According to DFT-HSE06, alpha-NbO2 in I41/a has a cell volume per atom of 12 Å³/atom. When it is measured, the volume is 11.68 Å³/atom (diffraction).